Calculated properties

Crystal & Space group & expt. & Theory & Result \\
\hline
K$_{2}$MgH$_{4}$ & I4/mmm & - & HSE06 & computed E$_{gap}$ 4.6 eV \\
chalcopyrite AgGaS$_{2}$ & - & volume = 21.30 Å³/atom (diffraction) & r²SCAN+rVV10 & atomic volume 21 Å^3/atom \\